{"compound": "Pd6MgSr", "space_group": "#123", "method": "r²SCAN", "phonon-limited in-plane resistivity ρab at 300 K [micro-ohm cm]": 17.36, "c-axis electron-phonon resistivity at 300 K [micro-ohm cm]": 16.79, "EPC constant λ": 0.304, "electronic mean free path at T = 300 K [nm]": 12.35}
{"compound": "Cd4SnSSe4", "space_group": "R3m", "method": "r²SCAN", "DOS near EF (about ±0.2 eV) [states/eV per atom]": 0.086}
{"compound": "V4In3", "space_group": "P6/mmm", "method": "GGA-PBEsol", "remark": "not the ground state; doubtful", "volume per atom [Å3/atom]": 17.0}
{"compound": "HfPb2Se4", "space_group": "#139", "method": "r²SCAN", "calculated lowest direct bandgap [eV]": 0.692}
{"compound": "Li2Ba2SbBi", "space_group": "#187", "method": "SG4", "lowest zone-centre optic mode frequency (negative when imaginary) [cm⁻¹]": 57.42}
{"compound": "CdZnSi2P4", "space_group": "I-4", "method": "r²SCAN", "hole effective mass (harmonic mean over directions) [m0]": 0.352}
{"compound": "NiYP2", "space_group": "#119", "method": "HSE", "elastic stiffness constant C13 [GPa]": 74.39, "elastic stiffness constant C33 [GPa]": 234.2, "elastic stiffness constant C44 [GPa]": 103.8, "ν (Hill average)": 0.219, "polycrystalline P-wave velocity [km/s]": 6.816, "polycrystalline shear wave velocity [km/s]": 4.088}
{"compound": "ZnRh3", "space_group": "#221", "method": "GGA-PBEsol", "ΔHf [eV atom⁻¹]": -0.09}
{"compound": "SiSe2", "space_group": "Ibam", "measured": "SiSe2 (bulk chain structure of edge-sharing tetrahedra, Ibam): highest zone-centre phonon = 515 cm⁻¹ (Raman)", "method": "r²SCAN", "remark": "without LO-TO splitting", "highest optical phonon frequency at Γ [cm⁻¹]": 491}
{"compound": "SnBr2", "space_group": "#12", "measured": "SnBr2 (Pnma): band gap = 3.4 eV", "method": "HSE", "calculated band gap [eV]": 2.48}
{"compound": "Nb2NaLiO6", "space_group": "#25", "method": "LDA", "remark": "doubtful: it includes the strain energy of another functional's geometry", "ΔHf [eV atom⁻¹]": -2.82}
{"compound": "Cs3TeO4F", "space_group": "#215", "method": "r²SCAN", "static k value": 7.1}
{"compound": "ordered BaI0.5Cl1.5", "space_group": "#8", "method": "rVV10", "lowest zone-centre optic mode frequency (negative when imaginary) [cm⁻¹]": 23.97}
{"compound": "Bi2Sb4O8S", "space_group": "#2", "method": "GGA-PBEsol", "volume per atom [Å3/atom]": 17.6}
{"compound": "tetragonal TiSrO3", "system": "-1% uniaxial strain along [100]", "method": "GGA-PBEsol", "E(ε) − E(0) [meV atom⁻¹]": 0.983, "uniaxial stress (tension positive) [GPa]": -2.720}
{"compound": "rhombohedral Al4C3", "system": "+2% uniaxial strain along [11-20]", "measured": "unstrained Al4C3 (D7_1 type, R-3m): a = 3.33, c = 24.98 Å; unstrained Al4C3 (hexagonal, R-3m): density = 2.95 g/cm³ (298 K)", "method": "r²SCAN", "c lattice constant [angstrom]": 24.88, "ρ_calc [g/cm^3]": 2.954, "avg. NN distance rNN [angstrom]": 1.960, "minimum distance from Al to its nearest neighbors [angstrom]": 1.914, "longest Al–neighbour distance in the first coordination sphere [angstrom]": 2.195, "average lateral strain [%]": -0.418}
{"compound": "W2ZnMo3V6", "space_group": "#71", "method": "MACE-MPA-0 (machine-learned potential)", "G_VRH [GPa]": 77.58, "Hill Young's modulus EH [GPa]": 209.9, "ν (Hill average)": 0.353, "polycrystalline P-wave velocity [km/s]": 5.893, "polycrystalline shear wave velocity [km/s]": 2.809, "Debye temperature (elastic) [K]": 386.2}
{"compound": "WHfGe2Si2", "space_group": "#99", "method": "r²SCAN", "DOS near EF (about ±0.2 eV) [states/eV per atom]": 0.262, "Drude ħω_p (rms average over x, y and z) [eV]": 4.964, "bare in-plane plasma frequency ωp,ab [eV]": 5.535, "ħω_p,c [eV]": 3.556, "ρ0λ averaged over transport directions [10⁻¹⁶ Ω m²]": 15.82, "ab-plane ρ × λ [10⁻¹⁶ Ω m²]": 12.87}
{"compound": "PdCs2H4", "space_group": "#136", "method": "PBEsol+DMFT", "calculated band gap [eV]": 3.19}
{"compound": "CaMgAu2", "space_group": "P4/mmm", "system": "+2.4% shear strain between [100] and [001]", "method": "PET-MAD-S 1.6 (machine-learned potential)", "E(ε) − E(0) [meV atom⁻¹]": 1.160, "shear stress component [GPa]": 0.754}
{"compound": "Al3In2NiY3", "space_group": "#189", "method": "HSEsol", "calculated band gap [eV]": 0.00}
{"compound": "ZrVNbN3", "space_group": "P3m1", "system": "on the lattice of ZrTiNbN3", "method": "vdW-DF3-opt1", "calculated band gap [eV]": 0.00}
{"compound": "Ge6S5Se", "space_group": "#164", "method": "HSE", "volume per atom [Å3/atom]": 20.1}
{"compound": "RhAgS2", "space_group": "#166", "method": "HISS", "elastic stiffness constant C33 [GPa]": 268.9, "elastic stiffness constant C44 [GPa]": 9.56, "ν (Hill average)": 0.372}
{"compound": "In2AlMg", "space_group": "#119", "system": "+3% biaxial strain in the (001) plane", "method": "HSE", "remark": "without LO-TO splitting", "highest optical phonon frequency at Γ [cm⁻¹]": 186}
{"compound": "AlGaB2N4", "space_group": "#160", "method": "PET-OMAD-S (machine-learned potential)", "G_VRH [GPa]": 137.2, "Hill Young's modulus EH [GPa]": 347.7, "elastic stiffness constant C11 [GPa]": 421.8, "elastic stiffness constant C12 [GPa]": 166.2, "elastic stiffness constant C13 [GPa]": 107.7, "elastic stiffness constant C33 [GPa]": 659.7}
{"compound": "Na4SrP2", "space_group": "R-3m", "method": "PET-MAD-S 1.6 (machine-learned potential)", "bulk modulus B0 [GPa]": 33}
{"compound": "AuNaH2", "space_group": "#166", "method": "HSE", "a-axis lattice constant [angstrom]": 3.730, "c lattice constant [angstrom]": 15.11, "ρ_calc [g/cm^3]": 6.073, "avg. NN distance rNN [angstrom]": 1.812}
{"compound": "ZnZrSc2", "space_group": "#123", "method": "PET-OMat-S (machine-learned potential)", "lowest zone-centre optic mode frequency (negative when imaginary) [cm⁻¹]": 118.3}
{"compound": "SnTiZrSe6", "space_group": "#156", "system": "+1.5% uniaxial strain along [0001]", "method": "LDA", "DOS near EF (about ±0.2 eV) [states/eV per atom]": 0.125}
{"compound": "LuYSbTe", "space_group": "#12", "method": "r²SCAN", "volume per atom [Å3/atom]": 28.7}
{"compound": "ordered ZnSe0.5Te0.5", "space_group": "#123", "method": "r²SCAN", "DOS near EF (about ±0.2 eV) [states/eV per atom]": 0.353, "Fermi-surface average of vF [10⁵ m/s]": 5.048}